Computed values

PET-MAD-S 1.6 (machine-learned potential) run on AlZr6SiC4 in P-6m2, no. 187 finished: bulk modulus K = 150 GPa
GGA-PBEsol run on VTa2NbO8 in Cmmm, -2% biaxial strain in the (010) plane finished: V/N = 11.0 Å^3/atom
GGA-PBE run on rhombohedral tetraaluminium tricarbide, ε_biax = +1.5% in the (11-20) plane finished: V/N = 11.8 Å^3/atom; vs expt.: unstrained Al4C3 (R-3m): volume = 11.42 Å³/atom (diffraction)
GGA-PBEsol run on ordered WGe0.5Si1.5 in Amm2, no. 38, ε_biax = +1.6% in the (001) plane finished: lattice parameter a = 4.640 Å, b-axis length = 4.644 Å, unit cell dimension c = 7.864 Å, theoretical density = 10.28 g/cm³, mean nearest-neighbour distance = 2.598 Å, minimum first-shell distance around W = 2.614 Å
B3LYP run on AlGaIn2P4 in R3m, no. 160 finished: theoretical VBM–CBM gap = 2.03 eV; vs expt.: Al0.25Ga0.25In0.5P (alloy, F-43m): band gap = 2.25 eV (disordered alloy, at direct-indirect crossover composition)
GGA-PBEsol run on Zn3Mg2S4Se in R3m, no. 160, ε_biax = +1.5% in the (0001) plane finished: theoretical minimum vertical band gap = 1.701 eV
HSE06+D3(BJ) run on cubic cadmium(II) telluride finished: theoretical VBM–CBM gap = 1.55 eV; vs expt.: band gap = 1.44 eV (β, 300 K)
GGA-PBE run on HfSe2 (hafnium(IV) selenide), two-dimensional crystal finished: mean nearest-neighbour distance = 2.689 Å, distance between the outermost atomic planes = 3.152 Å, lattice parameter a = 3.773 Å, mean Hf-site bond distance (CN = 6) = 2.689 Å